Calculated properties

Q: What does SCAN give for ScPt2In (Fm-3m)?
A: The computed band gap is 0.00 eV.

Q: What does r2SCAN+rVV10 give for ScTiAu2 (P4/mmm)?
A: The computed band gap is 0.00 eV.

Q: What does r2SCANh give for half-Heusler HfIrBi (F-43m)?
A: The computed band gap is 0.30 eV.

Measurements on unstrained BeSe (F-43m) find a band gap of 4.0 eV.
Task: estimate the DFT (LDA) result for B3 BeSe ((001) plane strained biaxially by -1.5%).
Answer: computed band gap 2.25 eV

Task: estimate the BEEF-vdW result for CdHg6Te7 (R3m).
Answer: computed band gap 0.00 eV

Task: estimate the hybrid DFT (HSE06) result for Mg3ZnSe4 (R-3m) (at 10 GPa).
Answer: computed band gap 1.88 eV

Q: What does DD-r2SCANH give for SnSi2O6 (C2)?
A: The computed band gap is 7.66 eV.

Q: What does HSE06+D3(BJ) give for Sr2K3TlO4 (Cm)?
A: The computed band gap is 2.49 eV.

When Sr3Sc2Cu2O5Se2 (I4/mmm) is measured, the band gap is 2.9 eV.
Q: What does DFT (r2SCAN) give for Sr3Sc2Cu2O5Se2 (I4/mmm)?
A: The computed band gap is 2.01 eV.

Q: What does TASK give for NaAgPtF6 (P312)?
A: The computed band gap is 2.51 eV.

Q: What does hybrid DFT (HSE06) give for MnCr2Se4 (P-1) ((001) biaxial strain, ε_∥ = -3%, ε_⊥ = 0)?
A: The computed band gap is 0.93 eV.

Q: What does hybrid DFT (HSE06) give for marcasite FeS2 (P = 4 GPa)?
A: The computed band gap is 2.18 eV.